In2Rh3O8 (C2/m) | HSE | sizes of the largest moments within atomic spheres (Rh): 0.27 μB | sizes of the largest moments within atomic spheres (O): 0.13 μB
Sr3Ti2TaO9 (P-3m1) | HSE | sizes of the largest moments within atomic spheres (Ti): 0.26 μB
Li4FeSnO6 (C2) | HSE | sizes of the largest moments within atomic spheres (Fe): 3.35 μB
Fr₃Cu₂Cl₈ (C2/m, monoclinic) | HSE | sizes of the largest moments within atomic spheres (Cu): 0.73 μB | sizes of the largest moments within atomic spheres (Cl): 0.17 μB
K₂Cu₃(SeO₃)₄ (P-1, triclinic) | HSE | sizes of the largest moments within atomic spheres (Cu): 0.77 μB | sizes of the largest moments within atomic spheres (O): 0.11 μB
LiTl2MnBr5 (Cmc21) | HSE | sizes of the largest moments within atomic spheres (Mn): 4.55 μB
K2V3MoF12 (R-3m) | HSE | sizes of the largest moments within atomic spheres (V): 2.03 μB | sizes of the largest moments within atomic spheres (Mo): 1.76 μB
LaCu2O4 (I41/a) | HSE | sizes of the largest moments within atomic spheres (Cu): 0.70 μB
2H-strontium cobaltite | HSE | sizes of the largest moments within atomic spheres (Co): 0.97 μB; vs experimental value: SrCoO3 (cubic perovskite, Pm-3m): ordered moment 2.1 μB (polycrystal, for Co, electrochemical synthesis)
Ti₂Te₃ (R-3, rhombohedral) | HSE | sizes of the largest moments within atomic spheres (Ti): 0.88 μB
FeTiIrO₆ (P-31c, trigonal) | HSE | sizes of the largest moments within atomic spheres (Fe): 4.04 μB | sizes of the largest moments within atomic spheres (Ir): 0.76 μB
Li₂NiSn₃O₈ (R-3m, rhombohedral) | HSE | sizes of the largest moments within atomic spheres (Ni): 1.71 μB
manganese(III) metaphosphate (MnP₃O₉) (Pccn, orthorhombic) | HSE | sizes of the largest moments within atomic spheres (Mn): 3.34 μB
MnAl₂I₂Cl₆ (C2/m, monoclinic) | HSE | sizes of the largest moments within atomic spheres (Mn): 4.50 μB
CoIrSb2 (P-3m1) | HSE | sizes of the largest moments within atomic spheres (Co): 1.80 μB
FrCoF₆ (P-1, triclinic) | HSE | sizes of the largest moments within atomic spheres (Co): 1.68 μB
RbBiCrCl6 (C2) | HSE | sizes of the largest moments within atomic spheres (Cr): 3.46 μB
KZnPdCl₆ (C2, monoclinic) | HSE | sizes of the largest moments within atomic spheres (Pd): 0.56 μB | sizes of the largest moments within atomic spheres (Cl): 0.13 μB
iron(III) bromide (FeBr₃) (P1, triclinic) | HSE | sizes of the largest moments within atomic spheres (Fe): 3.86 μB | sizes of the largest moments within atomic spheres (Br): 0.19 μB; vs experimental value: FeBr3 (R-3): ordered moment 4.9 μB (single crystal, for Fe, 4.8 K, single-crystal neutron diffraction)
KNaFe2Br8 (P-3) | HSE | sizes of the largest moments within atomic spheres (Fe): 3.92 μB | sizes of the largest moments within atomic spheres (Br): 0.15 μB
CaCo₂O₄ (Cmcm, orthorhombic) | HSE | sizes of the largest moments within atomic spheres (Co): 2.99 μB | sizes of the largest moments within atomic spheres (O): 0.35 μB
K₂TlMoCl₈ (P2/m, monoclinic) | HSE | sizes of the largest moments within atomic spheres (Mo): 2.05 μB
CdUMoO₆ (P4₂nm, tetragonal) | HSE | sizes of the largest moments within atomic spheres (U): 0.87 μB | sizes of the largest moments within atomic spheres (Mo): 0.57 μB
AgCu₃F₆ (C2/m, monoclinic) | HSE | sizes of the largest moments within atomic spheres (Cu): 0.71 μB